Computed values

According to PBE, Na2BiSbO4 (space group C2) has a density of 5.691 g/cm³, a mean distance to the closest neighbouring atom of 2.143 Å, an a of 7.519 Å, a cell parameter along the b axis of 7.507 Å, a cell length c of 5.814 Å and a conventional-cell β of 128.4 deg.

According to PBE, ZnGeO3 (space group C2/c) has a density of 4.917 g/cm³, a mean distance to the closest neighbouring atom of 1.813 Å, an a of 10.24 Å, a cell parameter along the b axis of 9.557 Å, a cell length c of 5.507 Å and a conventional-cell β of 111.1 deg.

According to PBE, ZnGe2O5 (space group Cmcm) has a density of 5.404 g/cm³, a mean distance to the closest neighbouring atom of 1.885 Å, an a of 3.627 Å, a cell parameter along the b axis of 9.868 Å, a cell length c of 9.981 Å and a mean Zn–neighbor distance (6 nearest neighbors) of 2.126 Å.

At the PBE level, InAl2GaO6 (space group R3) shows a density of 5.556 g/cm³, a mean distance to the closest neighbouring atom of 1.926 Å, an a of 5.066 Å, a cell length c of 13.49 Å, a mean Al–neighbor distance (6 nearest neighbors) of 1.955 Å and a mean Ga–neighbor distance (6 nearest neighbors) of 2.034 Å.

At the LDA level, Mn3Pd3Si2Ge (space group P-6) shows a density of 8.422 g/cm³, a mean distance to the closest neighbouring atom of 2.440 Å, an a of 6.392 Å, a cell length c of 3.415 Å, a mean Ge–neighbor distance (9 nearest neighbors) of 2.558 Å and a mean Si–neighbor distance (9 nearest neighbors) of 2.471 Å.

According to PBE, ilmenite-type magnesium titanium trioxide has a density of 3.788 g/cm³, a mean distance to the closest neighbouring atom of 1.915 Å, an a of 5.100 Å and a mean Mg–neighbor distance (6 nearest neighbors) of 2.123 Å. In experiments on it, the density is 3.85 g/cm³ (hexagonal, 298 K) and a = 5.054, c = 13.898 Å (ilmenite, ceramic, hexagonal setting, X-ray diffraction).

At the PBE level, K3RbSeS4 (space group R3m) shows a density of 2.327 g/cm³, a mean distance to the closest neighbouring atom of 2.782 Å, an a of 9.447 Å, a cell length c of 11.35 Å, a mean Rb–neighbor distance (7 nearest neighbors) of 3.405 Å and a mean K–neighbor distance (7 nearest neighbors) of 3.351 Å.

According to PBE, Mg6GaAl3O12 (space group Cm) has a density of 3.364 g/cm³, a mean distance to the closest neighbouring atom of 1.943 Å, an a of 27.37 Å, a cell parameter along the b axis of 3.193 Å, a cell length c of 5.532 Å and a conventional-cell β of 93.86 deg.